## AlFe2Si [Fm-3m], (110) surface, 5.9 Å film
DFT (PBE) results
remark: doubtful
density of states within about 0.2 eV of the Fermi level: 1.394 states/eV per atom

## ScS, film, in (110) orientation,, thickness ~9 Å, In replacing the outermost Sc atoms
DFT (PBEsol) results
density of states within about 0.2 eV of the Fermi level: 0.339 states/eV per atom

## Co [Fm-3m]
DFT-LDA results
density of states within about 0.2 eV of the Fermi level: 1.228 states/eV per atom
mean Fermi velocity: 3.532 10⁵ m/s
spin polarisation near the Fermi level: -63.73 %
largest spin moment on one atom: 1.569 μB
measured: Co (cubic close-packed (fcc), nanocrystalline, Fm-3m): ordered moment = 1.8 μB (film, 21.6 nm, for Co, 300 K, SQUID magnetometry)

## MnP-type PtGe [Pnma], (010) surface, 9.2 Å film
DFT (PBE) results
density of states within about 0.2 eV of the Fermi level: 0.451 states/eV per atom

## SrPd2Ge2(100) surface [I4/mmm], 4.4 Å thin film
r2SCAN meta-GGA results
density of states within about 0.2 eV of the Fermi level: 0.668 states/eV per atom

## TaTe2 [P6_3/mmc], atomically thin sheet, 2-layer
PBE+D3(BJ) results
density of states within about 0.2 eV of the Fermi level: 0.716 states/eV per atom

## MnCoPtNi, film, in (110) orientation,, around 8 Å in thickness, indices relative to the ordered structure's axes, outermost Mn exchanged for Cu
AM05 results
density of states within about 0.2 eV of the Fermi level: 1.151 states/eV per atom
spin polarisation near the Fermi level: -51.48 %
largest spin moment on one atom: 3.131 μB

## Hf2VRh [P4/mmm]
DFT (PBE) results
density of states within about 0.2 eV of the Fermi level: 1.040 states/eV per atom
mean Fermi velocity: 3.231 10⁵ m/s

## TiNbRu2 [Fm-3m]
DFT (PBEsol) results
remark: doubtful
density of states within about 0.2 eV of the Fermi level: 0.838 states/eV per atom

## alpha-NiS
DFT (PBEsol) results
density of states within about 0.2 eV of the Fermi level: 0.621 states/eV per atom
mean Fermi velocity: 3.549 10⁵ m/s

## HfNbC2(010) surface [Pmmn], 4.6 Å thin film
WC results
density of states within about 0.2 eV of the Fermi level: 0.410 states/eV per atom

## Mg2CeLa [Fm-3m]
WC results
density of states within about 0.2 eV of the Fermi level: 2.431 states/eV per atom
mean Fermi velocity: 1.212 10⁵ m/s
spin polarisation near the Fermi level: 55.81 %
largest spin moment on one atom: 0.821 μB

## fcc Ti
DFT (PBE) results
density of states within about 0.2 eV of the Fermi level: 1.718 states/eV per atom
mean Fermi velocity: 3.392 10⁵ m/s

## rutile VO2 [P42/mnm], (100) surface, 6.8 Å film
DFT (PBE) results
density of states within about 0.2 eV of the Fermi level: 0.387 states/eV per atom
spin polarisation near the Fermi level: 97.00 %
largest spin moment on one atom: 1.438 μB

## PdGe, film, in (001) orientation,, thickness ~10 Å, Si replacing the outermost Ge atoms
DFT (PBE) results
remark: doubtful
density of states within about 0.2 eV of the Fermi level: 0.559 states/eV per atom

## Mn3Zn2Al [P4/mmm], (110) surface, 5.8 Å film
DFT (PBE) results
density of states within about 0.2 eV of the Fermi level: 0.744 states/eV per atom
spin polarisation near the Fermi level: -30.69 %
largest spin moment on one atom: 3.509 μB

## Pt2Bi3Sb(0001) surface [R-3], 4.0 Å thin film
r2SCAN meta-GGA results
remark: doubtful
density of states within about 0.2 eV of the Fermi level: 0.322 states/eV per atom

## TiNiSi2 [Pmn21]
vdW-DF-cx results
density of states within about 0.2 eV of the Fermi level: 0.353 states/eV per atom

## Nb2W3(010) surface [Fmmm], 6.8 Å thin film
DFT (PBE) results
density of states within about 0.2 eV of the Fermi level: 1.055 states/eV per atom

## VMoH [Cm]
DFT (PBEsol) results
density of states within about 0.2 eV of the Fermi level: 0.405 states/eV per atom
mean Fermi velocity: 5.282 10⁵ m/s

## bcc Fe(111) surface, 9.8 Å thin film
DFT (PBEsol) results
density of states within about 0.2 eV of the Fermi level: 1.161 states/eV per atom
spin polarisation near the Fermi level: 3.69 %
largest spin moment on one atom: 2.855 μB

## C40 NbSi2 [P6422], (0001) surface, 6.6 Å film
DFT (PBEsol) results
density of states within about 0.2 eV of the Fermi level: 0.887 states/eV per atom

## CuZnS2 [P3m1], (11-20) surface, 5.6 Å film
DFT (PBE) results
density of states within about 0.2 eV of the Fermi level: 0.527 states/eV per atom

## Mn2NiSi [I-4m2]
DFT (PBEsol) results
remark: doubtful
density of states within about 0.2 eV of the Fermi level: 0.778 states/eV per atom
mean Fermi velocity: 1.799 10⁵ m/s
spin polarisation near the Fermi level: 3.61 %
largest spin moment on one atom: 1.810 μB

## NiPt(100) surface [C2/m], 8.7 Å thin film
DFT (PBEsol) results
density of states within about 0.2 eV of the Fermi level: 1.702 states/eV per atom
spin polarisation near the Fermi level: -66.31 %
largest spin moment on one atom: 0.835 μB

## ZrNb2CN2(001) surface [I4/mmm], 6.7 Å thin film
DFT (PBE) results
density of states within about 0.2 eV of the Fermi level: 0.304 states/eV per atom

## ordered MoAs0.5P0.5 [Pmn2_1]
WC results
density of states within about 0.2 eV of the Fermi level: 0.535 states/eV per atom

## C38-type MnAlGe(100) surface, 7.7 Å thin film
DFT (PBEsol) results
density of states within about 0.2 eV of the Fermi level: 0.670 states/eV per atom
spin polarisation near the Fermi level: -14.38 %
largest spin moment on one atom: 2.510 μB

## YTe(11-20) surface [P6_3/mmc], 10.6 Å thin film
DFT (PBE) results
density of states within about 0.2 eV of the Fermi level: 0.791 states/eV per atom

## Ta2CS, film, in (11-20) orientation,, with a thickness of about 8 Å, orientation given in the ordered crystal's own axes
DFT (PBEsol) results
density of states within about 0.2 eV of the Fermi level: 0.486 states/eV per atom

## CuSnO2 [P4mm], sheet, 2 layers
PBE+D3(BJ) results
remark: doubtful
density of states within about 0.2 eV of the Fermi level: 0.310 states/eV per atom

## alpha-SnO
r2SCAN+rVV10 results
density of states within about 0.2 eV of the Fermi level: 0.037 states/eV per atom